pyrochlore Y2Pt2O7 was studied in HSE06, where its calculated E_g (direct) equals 3.64 eV.
KNaO in P4/nmm was studied in HSE06, where its calculated E_g (direct) equals 4.06 eV.
Within HSE06, CdI in P-3m1 is found to have a calculated E_g (direct) of 2.40 eV and a calculated band-gap energy (incl. SOC) of 2.27 eV.
orthorhombic NaAl(CO3)F2 in Imma was studied in HSE06, where its calculated E_g (direct) equals 6.87 eV.
Within HSE06, orthorhombic YAlN2 in Pmc21 is found to have a calculated E_g (direct) of 3.31 eV.
tetragonal Zn2SnGeP4 in I-4 was studied in HSE06, where its calculated E_g (direct) equals 2.06 eV and its calculated band-gap energy (incl. SOC) equals 1.87 eV.
In experiments on BaNb2O6 (C2221), the band gap is 3.84 eV (powder, diffuse reflectance). In experiments on BaNb2O6 (orthorhombic), the density is 5.44 g/cm³ (298 K). BaNb2O6 in C2221 was studied in HSE06, where its calculated E_g (direct) equals 4.64 eV, its ρ_calc equals 5.60 g/cm³ and its signed distance to the hull of all other phases (positive above) equals 9 meV per atom.
Within HSE06, monoclinic Sn3SiO5 in P21 is found to have a calculated E_g (direct) of 2.64 eV and a calculated band-gap energy (incl. SOC) of 2.26 eV.